formula, space group, system, experiment, theory, remark, result
ordered Mg0.5Cd0.25Zn0.25O, "Amm2, no. 38", "substitutional In impurity at the Cd site, 1/4 substitution", -, r2SCAN, -, unit-cell edge length a 3.337 Å; b-axis lattice constant 7.890 Å; unit-cell parameter c 8.197 Å; average distance from the dopant site to its 4 nearest neighbors 2.077 Å; lattice volume change on a per-atom basis 0.390 %
ordered In0.5Al0.5P0.5As0.5, "P3m1, no. 156", "substitutional Si impurity at the Al site (site 1 of 3), 1/9 substitution", -, r2SCAN, -, substitution energy 2.04 eV
rock-salt LiCl, -, "(110) surface, d_slab = 16.1 Å", -, rSCAN, -, EA 1.21 eV
MoSSe, P3m1, -, "MoSSe (P3m1): optical gap 1.78 eV (film, 1 layer, 0 K, photoluminescence of the neutral exciton)", PBE+D3(BJ), -, calculated largest gap near E_F 0.586 eV; calculated E_gap (HOMO-LUMO) 0.586 eV
As2Se3, -, sheet, -, HSE06, -, calculated E_g 2.58 eV
Sn4As3, "R-3m, no. 166", "(10-11) surface, d_slab = 10.6 Å", -, PBE, doubtful: it includes the strain energy of another functional's geometry, E_surf 0.42 J m⁻²
PtNiAl2, Pmn21, "(100) surface, 8.3 Å film", -, PBE, -, E_surf 1.60 J m⁻²
SnZnSe2, "R3m, no. 160", "two-dimensional (2D) nanosheet, 2-layer-thick film", -, PBE+D3(BJ), -, hole effective mass (harmonic mean over directions) 1.028 m_e